{"compound": "TiN (titanium mononitride)", "measured": "plasma energy = 7 eV", "method": "DFT (PBE)", "density of states within about 0.2 eV of the Fermi level [states/eV per atom]": 0.426, "mean Fermi velocity [10⁵ m/s]": 6.998, "Drude plasma energy (mean over directions) [eV]": 7.641, "resistivity times mean free path, ρλ (mean over directions) [10⁻¹⁶ Ω m²]": 6.085}
{"compound": "TaMo₃", "space_group": "P4/mmm", "system": "at the lattice parameters of WMo₃", "method": "DFT (PBE)", "remark": "doubtful", "density of states within about 0.2 eV of the Fermi level [states/eV per atom]": 0.514}
{"compound": "ordered Hf₀.₂₅Zr₀.₇₅N", "space_group": "P-6m2", "method": "DFT-LDA", "density of states within about 0.2 eV of the Fermi level [states/eV per atom]": 0.290}
{"compound": "BaHg", "space_group": "Pm-3m", "method": "rSCAN", "density of states within about 0.2 eV of the Fermi level [states/eV per atom]": 0.714, "mean Fermi velocity [10⁵ m/s]": 6.619}
{"compound": "hcp rhenium", "method": "r2SCAN meta-GGA", "density of states within about 0.2 eV of the Fermi level [states/eV per atom]": 0.743, "Drude plasma energy (mean over directions) [eV]": 7.656, "Drude plasma energy (in the basal plane) [eV]": 6.990, "Drude plasma energy (along c) [eV]": 8.838, "resistivity times mean free path, ρλ (mean over directions) [10⁻¹⁶ Ω m²]": 6.096, "resistivity times mean free path, ρλ (in the basal plane) [10⁻¹⁶ Ω m²]": 7.310}
{"compound": "rock-salt TiC", "space_group": "Fm-3m", "system": "+2.4% biaxial strain in the (001) plane", "method": "DFT (PBE)", "density of states within about 0.2 eV of the Fermi level [states/eV per atom]": 0.151, "mean Fermi velocity [10⁵ m/s]": 5.642, "Drude plasma energy (mean over directions) [eV]": 3.540, "Drude plasma energy (in the basal plane) [eV]": 3.572, "Drude plasma energy (along c) [eV]": 3.474, "resistivity times mean free path, ρλ (mean over directions) [10⁻¹⁶ Ω m²]": 24.24}
{"compound": "LaNi₂Si₂", "space_group": "I4/mmm", "method": "DFT (PBE)", "density of states within about 0.2 eV of the Fermi level [states/eV per atom]": 0.778}
{"compound": "CaCu2Sb2", "space_group": "P-3m1", "method": "DFT (PBEsol)", "density of states within about 0.2 eV of the Fermi level [states/eV per atom]": 0.357, "Drude plasma energy (mean over directions) [eV]": 4.243, "Drude plasma energy (in the basal plane) [eV]": 4.205, "Drude plasma energy (along c) [eV]": 4.318, "resistivity times mean free path, ρλ (mean over directions) [10⁻¹⁶ Ω m²]": 18.54, "resistivity times mean free path, ρλ (in the basal plane) [10⁻¹⁶ Ω m²]": 18.18}
{"compound": "hexagonal close-packed titanium", "measured": "plasma energy = 2.52 eV (Drude fit by eye to infrared optical constants)", "method": "r2SCAN meta-GGA", "density of states within about 0.2 eV of the Fermi level [states/eV per atom]": 0.901, "mean Fermi velocity [10⁵ m/s]": 3.160, "Drude plasma energy (mean over directions) [eV]": 3.914, "Drude plasma energy (in the basal plane) [eV]": 3.849, "Drude plasma energy (along c) [eV]": 4.040, "resistivity times mean free path, ρλ (mean over directions) [10⁻¹⁶ Ω m²]": 12.02}
{"compound": "Heusler HfPd₂Al", "method": "DFT (PBEsol)", "density of states within about 0.2 eV of the Fermi level [states/eV per atom]": 0.588, "mean Fermi velocity [10⁵ m/s]": 4.753}
{"compound": "rock-salt LuS", "space_group": "Fm-3m", "system": "+1.5% biaxial strain in the (001) plane, other dimensions held", "method": "DFT (PBEsol)", "density of states within about 0.2 eV of the Fermi level [states/eV per atom]": 0.419, "mean Fermi velocity [10⁵ m/s]": 9.210, "Drude plasma energy (mean over directions) [eV]": 7.221, "Drude plasma energy (in the basal plane) [eV]": 7.178, "Drude plasma energy (along c) [eV]": 7.307, "resistivity times mean free path, ρλ (mean over directions) [10⁻¹⁶ Ω m²]": 9.422}
{"compound": "W₂Ag", "space_group": "I4/mmm", "method": "DFT (PBEsol)", "density of states within about 0.2 eV of the Fermi level [states/eV per atom]": 0.603, "Drude plasma energy (mean over directions) [eV]": 6.841, "Drude plasma energy (in the basal plane) [eV]": 7.623, "Drude plasma energy (along c) [eV]": 4.915, "resistivity times mean free path, ρλ (mean over directions) [10⁻¹⁶ Ω m²]": 7.938, "resistivity times mean free path, ρλ (in the basal plane) [10⁻¹⁶ Ω m²]": 6.734}